Computed values

Experimentally, NbO2 (I41/a) has a volume of 11.72 Å³/atom (diffraction). When rutile niobium(IV) oxide is calculated with r²SCAN, the mean atomic volume is 12.1 Å3/atom.

Measurements on NiSi (Pnma) find a volume of 12.15 Å³/atom (diffraction). We ran PET-OMat-S (machine-learned potential) on nickel monosilicide in P63/mmc and found that its mean atomic volume is 12.8 Å3/atom.

We ran GGA-PBE on In2Bi in P63/mmc and found that its mean atomic volume is 29.9 Å3/atom.

When lithium hexafluorostannate in P-31m is calculated with r²SCAN, the mean atomic volume is 10.6 Å3/atom.

When Ge2SSe in Pmc21 is calculated with LDA, the mean atomic volume is 20.5 Å3/atom.

When Ba2PbHf3O9 in P4/mmm is calculated with MACE-MPA-0 (machine-learned potential), the mean atomic volume is 14.7 Å3/atom.

When Ba4V7O16 in I-43m is calculated with PBE+U, the mean atomic volume is 20.2 Å3/atom.

When Mg3Zn3S5Se in P3m1 (under uniaxial strain of -2.25% in the [11-20] direction) is calculated with r²SCAN, the mean atomic volume is 21.4 Å3/atom.

As measured, unstrained NiSi2 (Fm-3m) has a volume of 13.17 Å³/atom (diffraction). We ran MACE-MPA-0 (machine-learned potential) on nickel disilicide in Fm-3m (under uniaxial strain of +1.2% in the [001] direction) and found that its mean atomic volume is 13.5 Å3/atom.

When ordered Mg0.5Zn0.5O in Cm (Cm configuration, 44% heteroatomic pairs) is calculated with GGA-PBE, the mean atomic volume is 12.3 Å3/atom.

Experimentally, SiO2 (P6222) has a volume of 13.23 Å³/atom (diffraction). We ran PBE+D3(BJ) on β-quartz silicon(IV) oxide and found that its mean atomic volume is 13.7 Å3/atom.

When ordered Ga0.5Al0.5As0.25Sb0.75 in R3m (under uniaxial strain of -2.25% in the [0001] direction) is calculated with PET-OMat-S (machine-learned potential), the mean atomic volume is 28.0 Å3/atom.

We ran PET-OMAD-S (machine-learned potential) on Ge2Si in Imm2 and found that its mean atomic volume is 21.7 Å3/atom.

When ordered Sn1.5Si1.5C in P3m1 is calculated with PET-OMAD-S (machine-learned potential), the mean atomic volume is 21.4 Å3/atom.

When FeSn (P6/mmm) is measured, the volume is 18.15 Å³/atom (diffraction). When kagome iron monostannide in P6/mmm is calculated with SevenNet-l3i5 (machine-learned potential) (remark: not the ground state), the mean atomic volume is 18.0 Å3/atom.

We ran MACE-MPA-0 (machine-learned potential) on TaNbO4 in Cmmm and found that its mean atomic volume is 12.1 Å3/atom.

We ran rev-vdW-DF2 on Ta2TiMoS8 in Pmm2 and found that its mean atomic volume is 18.9 Å3/atom.

In experiments on unstrained FeCO3 (R-3c), the volume is 9.75 Å³/atom (diffraction). When siderite (FeCO3) in R-3c (+2% biaxial strain in the (11-20) plane) is calculated with GGA-PBEsol, the mean atomic volume is 9.6 Å3/atom.

Experimentally, CuS (P63/mmc) has a volume of 17.01 Å³/atom (diffraction). We ran GGA-PBEsol on cupric sulfide in Fm-3m and found that its mean atomic volume is 13.8 Å3/atom.

When PbCdSe2 in Pmn21 is calculated with PET-MAD-S 1.6 (machine-learned potential), the mean atomic volume is 28.3 Å3/atom.

When Ba2TiTaO6 in P4/mmm (+0.8% uniaxial strain along [001]) is calculated with GGA-PBEsol, the mean atomic volume is 13.2 Å3/atom.

When LiNbSe3 in C2 is calculated with PET-MAD-S 1.6 (machine-learned potential), the mean atomic volume is 22.1 Å3/atom.

Experimentally, ScAlCO (R-3m) has a volume of 11.55 Å³/atom (293 K, diffraction). We ran GGA-PBEsol on ScAlCO in P63mc and found that its mean atomic volume is 11.5 Å3/atom.

We ran GGA-PBEsol on ordered Hf0.5Zr0.5O2 in I41md and found that its mean atomic volume is 10.9 Å3/atom.

We ran GGA-PBEsol on TaInS2 in P63/mmc and found that its mean atomic volume is 20.3 Å3/atom.

We ran GGA-PBE on InGa2AlO6 in Cm (+1.5% biaxial strain in the (001) plane) and found that its mean atomic volume is 11.9 Å3/atom.

We ran r²SCAN on NaPt3Al in P6/mmm and found that its mean atomic volume is 17.1 Å3/atom.

When La2Ti2O7 (P21) is measured, the volume is 12.65 Å³/atom (diffraction). When pyrochlore lanthanum dititanate is calculated with GGA-PBEsol, the mean atomic volume is 12.7 Å3/atom.

When Ga3PAsSb in Imm2 is calculated with GGA-PBE, the mean atomic volume is 24.7 Å3/atom.

We ran r²SCAN on niobium monophosphide in I41md (-0.5% equibiaxial strain in (001)) and found that its mean atomic volume is 15.9 Å3/atom.

When TaW3S2Se6 in Pm (under uniaxial strain of -1.5% in the [001] direction) is calculated with GFN1-xTB (tight binding), the mean atomic volume is 17.8 Å3/atom.

We ran LDA on beta-InSe in P63/mmc and found that its mean atomic volume is 28.4 Å3/atom.